* ReSTe [F-43m, no. 216]: PET-OMat-S (machine-learned potential) V/N 21.8 Å^3/atom; vs measured: volume = 21.19 Å³/atom (diffraction)
* La4AsP2Se [P2/m, no. 10]: HSE06 V/N 28.1 Å^3/atom